crystal  space group  system  experimental value  method  remark  result
AlHgZr2  P4/mmm  -  -  SevenNet-l3i5 (machine-learned potential)  -  volume 20.5 Å³/atom
BeAs2  C2/c  +0.8% biaxial strain in the (001) plane  -  LAK  -  hole mass (harmonic mean over directions) 0.220 m_e
ordered Mo0.5W0.5  P4/nmm  -  -  HSE06 hybrid DFT  -  calculated band gap 0.00 eV
CoGa4IrSc2  Amm2  under biaxial strain of -2% in the (001) plane  -  SCAN+rVV10  -  density of states within about 0.2 eV of the Fermi level 0.658 states/eV per atom
Heusler-type trimanganese silicide  -  under biaxial strain of +0.5% in the (001) plane  unstrained Mn3Si (cubic, Fm-3m): density = 6.6 g/cm³ (theoretical density)  DFT (PBEsol)  doubtful  density 7.399 g/cm³; mean distance to the nearest neighbour 2.414 Å; shortest distance from Mn to its first shell of neighbours 2.414 Å; longest distance from Mn to its first shell of neighbours 2.414 Å; strain normal to the (001) plane -0.552 %
Hf3TeS5  P31m  -  -  PET-OMAD-S+D3(BJ) (machine-learned potential)  -  lowest optical phonon at the zone centre (negative if imaginary) 65.41 cm⁻¹
Ba3O7V2  I4/mmm  spin polarisation off  -  DFT (PBEsol)  doubtful: the differences between the cells may be largely numerical noise or rounding  energy relative to the ferromagnetic start 2.34 meV per V atom
27H-SiC  P3m1  +1% uniaxial strain along [11-20]  unstrained SiC (3C, F-43m): smallest direct gap = 6.0 eV (298 K)  HSE06 hybrid DFT  -  calculated smallest direct gap 4.053 eV; energy relative to the unstrained cell 1.566 meV/atom; uniaxial stress, positive in tension 4.847 GPa
CdZn4S2Se3  Imm2  -  -  HSE06 hybrid DFT  -  calculated band gap 2.23 eV
ordered Ti2Mo0.5W0.5Ni  P4/mmm  -  -  SevenNet-l3i5 (machine-learned potential)  -  formation energy -0.34 eV/atom
UAgSi  P63/mmc  -  -  SevenNet-l3i5 (machine-learned potential)  -  elastic constant C44 68.14 GPa; Poisson's ratio (Hill average) 0.317; longitudinal speed of sound in a polycrystal 4.195 km/s; transverse speed of sound in a polycrystal 2.172 km/s; elastic Debye temperature 271.5 K
HfSi (hafnium monosilicide)  Cmmm  -  HfSi (Pnma): volume = 16.97 Å³/atom (diffraction)  r2SCAN meta-GGA  -  volume 17.5 Å³/atom